Formula	Symmetry	Case	measured	Theory	Remark	Result
6H-SiC	P63mc	at 12 GPa, started as P63mc (form 2)	SiC (3C, F-43m) at ambient pressure: smallest direct gap = 6.0 eV (298 K)	HSE06@PBE	-	calculated minimum direct energy gap 4.176 eV
NaO	Immm	-2.4% biaxial strain in the (010) plane	-	r²SCAN+D3(BJ)	-	electron band mass 0.74 m0
Mg2Hf3O8	P63mc	-	-	SevenNet-l3i5 (machine-learned potential)	-	lowest zone-center optical phonon frequency (negative if imaginary) 58.28 cm-1
iron diboride	Pnma	(010) biaxial strain, ε = +1%	-	DFT-r2SCAN	-	calculated band gap 0.6 eV
CdI2-type magnesium iodide	-	+2% biaxial strain parallel to (0001), zero out-of-plane strain	-	DFT (LDA)	-	electron band mass 0.44 m0
arsenic trisulfide	-	nanosheet, uniaxial ΔL/L_0 = +1% along the in-plane direction orthogonal to a shortest lattice vector	-	DFT-PBEsol	-	E_strained − E_unstrained 0.476 meV/atom; 2D uniaxial stress σ (positive in tension) 0.350 N/m
NaAlTe2	I4/mcm	-	-	DFT-PBEsol	-	electron band mass 0.28 m0
InAuO	Cmme	pressurized to 1.5 GPa	-	DFT-PBE	-	distance from indium to the furthest atom in its first coordination sphere 2.366 Å; volume change -3.876 %
GeSi3	P3m1	(10-10) biaxial strain, ε = -1%	-	PBEsol0	-	calculated minimum direct energy gap 2.030 eV
Ga3P2As	P3m1	-	-	MACE-MPA-0 (machine-learned potential)	without LO-TO splitting	maximum zone-center phonon frequency (no LO-TO splitting) 359 cm-1
GaAlP2	P-4m2	uniaxial [100] strain of +1.6%, laterally clamped	-	DFT-PBE	-	E_strained − E_unstrained 2.414 meV/atom; uniaxial normal stress (compression negative) 2.377 GPa
BaSrHf2O6	Fm-3m	-	-	DFT (LDA)	-	lowest zone-center optical phonon frequency (negative if imaginary) -148.0 cm-1
Sn2SiC	R3m	-	-	r²SCAN+rVV10	-	DOS within ~0.2 eV of E_F 0.411 states/eV per atom; average Fermi velocity 7.288 10⁵ m/s
GeSc2Se2Te2	I-4m2	(001) biaxial strain, ε = -1.6%	-	SevenNet-l3i5 (machine-learned potential)	-	volume per atom 26 Å³/atom
LaYAl2O6	R32	-	-	DFT-PBE	-	formation energy per atom -3.3 eV atom⁻¹
fluorite-type PtGa2	Fm-3m	-	volume = 17.21 Å³/atom (diffraction)	DFT-r2SCAN	-	volume per atom 17 Å³/atom
Ga2PBi	R3m	[0001] axis strained uniaxially by -3%	-	DFT-PBE	-	lattice parameter a 4.240 Å; c lattice constant 20.36 Å; ρ_calc 5.961 g/cm³; mean nearest-neighbour (NN) spacing 2.476 Å; min. Ga–1NN distance 2.352 Å; distance from gallium to the furthest atom in its first coordination sphere 2.741 Å
Sb4Ga3BN8	Pm	-	-	DFT-PBE	-	volume per atom 16 Å³/atom
Fe2PtNi	Pmmm	-	-	EAM (force field)	-	compression modulus 167 GPa
Suzuki-type Li6MgBr8	-	-	-	PET-MAD-S 1.6 (machine-learned potential)	-	volume per atom 22 Å³/atom
rhombohedral BiAlO3	R3c	(0001) biaxial strain, ε = -3%	-	DFT-PBEsol	-	lattice strain Δd/d_0 of the (0001) planes 1.512 %
LaLuTaNbO8	P2	(010) biaxial strain, ε = -1%	-	DFT-r2SCAN	-	electron band mass 3.05 m0
B2 FeCo	-	-	-	DFT (LDA)	-	DOS within ~0.2 eV of E_F 0.865 states/eV per atom; average Fermi velocity 3.311 10⁵ m/s; DOS spin polarization near E_F -63.66 %; shear modulus (VRH average) 101.6 GPa; Young's modulus (Voigt–Reuss–Hill average) 268.0 GPa; single-crystal elastic constant C11 318.8 GPa
SnSi2	P3m1	-3.6% biaxial strain in the (0001) plane	-	DFT-PBE	-	lattice strain Δd/d_0 of the (0001) planes 2.338 %
VNbO4	I41md	spins ferromagnetic	-	DFT-PBE	-	magnetization M 0.3 Bohr magnetons per atom
indium monosulfide	C2/m	-	InS (Pnnm): volume = 23.29 Å³/atom (diffraction)	PET-OMat-S+D3(BJ) (machine-learned potential)	-	volume per atom 22 Å³/atom
BaPb3	R-3m	[0001] axis strained uniaxially by +2%	-	DFT-PBEsol	-	DOS within ~0.4 eV of E_F 0.479 states/eV per atom
Ti3Pt3GeSi2	P-6	-	-	DFT-PBE	-	volume per atom 15 Å³/atom
Ba2LaSbO6	R-3	+2% biaxial strain parallel to (0001), zero out-of-plane strain	-	DFT-PBE	-	E_strained − E_unstrained 10.59 meV/atom; average in-plane normal stress (+ tensile, − compressive) 4.877 GPa
Ni4SiGe3	Pm	-	-	optB88-vdW	-	DOS within ~0.2 eV of E_F 0.291 states/eV per atom
w-aluminum nitride	-	[0001] axis strained uniaxially by +2%	unstrained AlN (P63mc): volume = 10.43 Å³/atom (diffraction)	BLYP	-	volume per atom 11 Å³/atom
MnIn2O4	Fd-3m	(001) biaxial strain, ε = +0.75%	-	DFT-PBE	-	volume per atom 14 Å³/atom